Calculated properties

Within r²SCAN, a neutral Mo vacancy (V_Mo) (site 1 of 4) in MoO3 in P1 (simulation box of 32 atoms) is found to have an average displacement of first-nearest-neighbor atoms away from the defect site of -0.365 angstrom and a maximum change in position of a host atom of 1.725 angstrom. In the lab, PtGeSe (Pca21) shows a volume of 18.24 Å³/atom (diffraction). Within r²SCAN, PtGeSe in Pca21 is found to have an atomic volume of 18.6 Å3/atom. Within r²SCAN, a W substitutional on Ca (W_Ca) in CaGe2O5 in P-1 (1 out of 4) (remark: doubtful: the result may have an error that comes from the set-up or the analysis) is found to have an avg. dopant–NN distance (8 neighbors) of 2.424 angstrom. Within MS-B86bl, Nb3Ru(001) in Cmcm (thickness t = 4.5 Å) is found to have a calculated energy band gap of 0.00 eV.